Calculated properties

[revPBE] MoVSe5 (I4mm) (remark: doubtful: it includes the strain energy of another functional's geometry): formation energy = -0.05 eV per atom
[DFT-PBE] K3TaNb2O9 (Cmmm) (remark: doubtful: it includes the strain energy of another functional's geometry): formation energy = -2.56 eV per atom
[PET-OMat-S (machine-learned potential)] antiperovskite InSc3N: formation energy = -1.15 eV per atom
[vdW-DF-cx] Li2TlSe2 (I4/mmm): formation energy = -0.80 eV per atom
[r²SCAN+rVV10] GeSn3O4 (Cm): formation energy = -1.25 eV per atom
[DFT-r2SCAN] TaRhSr4O8 (C2/m): formation energy = -2.83 eV per atom
[DFT-PBE] ScLaB4C4 (P4/m): formation energy = -0.38 eV per atom
[WC] NiAs-type PtSb (P63/mmc), P63/mmc starting geometry (remark: doubtful: it includes the strain energy of another functional's geometry): formation energy = -0.40 eV per atom [observed: formation enthalpy = -105 kJ/mol (298.15 K, direct synthesis calorimetry)]
[DFT (LDA)] ZnMnSe2 (Cm): formation energy = -0.49 eV per atom
[DFT-PBE] GaBi2ScO6 (R3): formation energy = -1.91 eV per atom
[PET-MAD-S 1.6 (machine-learned potential)] Pb4Se3Te (P4mm) (remark: doubtful: it includes the strain energy of another functional's geometry): formation energy = -0.62 eV per atom
[DFT (LDA)] Ca3Au8 (Im-3m): formation energy = -0.52 eV per atom
[DFT-PBE] HoCoPdSn3 (Pbcm): formation energy = -0.46 eV per atom
[DFT-PBEsol] RuCuBaYO5 (P4mm): formation energy = -2.01 eV per atom
[PET-OMAD-S (machine-learned potential)] WMo3Te8 (Imm2) (remark: doubtful: it includes the strain energy of another functional's geometry): formation energy = -0.20 eV per atom
[WC] W2InCuO8 (P2) (remark: doubtful: it includes the strain energy of another functional's geometry): formation energy = -1.84 eV per atom